When W2MoSi6 (C222) is calculated with MACE-MPA-0 (machine-learned potential) (remark: without LO-TO splitting), the highest optical phonon frequency at Γ is 430 cm^-1. We ran DFT-PBEsol on LaFeSi (P4/nmm) (-3% strain applied along the [001] axis) (remark: without LO-TO splitting) and found that its highest optical phonon frequency at Γ is 384 cm^-1. When SnCdS2 (Pm) (on the lattice of SnZnS2) is calculated with rVV10 (remark: without LO-TO splitting), the highest optical phonon frequency at Γ is 275 cm^-1. We ran PET-MAD-S 1.6 (machine-learned potential) on HfZr2Al2N5 (R-3m) (remark: without LO-TO splitting) and found that its highest optical phonon frequency at Γ is 718 cm^-1. We ran GFN1-xTB (tight binding) on an isolated sheet of PbSe (+4.8% in-plane biaxial strain) (remark: without LO-TO splitting) and found that its highest optical phonon frequency at Γ is 204 cm^-1. Measurements on unstrained IrO2 (rutile, P42/mnm) find a highest zone-centre phonon of 752 cm⁻¹ (Raman scattering). We ran PET-OMat-S (machine-learned potential) on IrO2 (P42/mnm) (-3% uniaxial strain along [110]) (remark: without LO-TO splitting) and found that its highest optical phonon frequency at Γ is 789 cm^-1. We ran DFT-PBE on an isolated sheet of C (-1% in-plane uniaxial strain perpendicular to the shortest lattice vector) (remark: without LO-TO splitting) and found that its highest optical phonon frequency at Γ is 1591 cm^-1. When FePb3S4 (Cmmm) is calculated with SevenNet-0 (machine-learned potential) (remark: without LO-TO splitting), the highest optical phonon frequency at Γ is 268 cm^-1.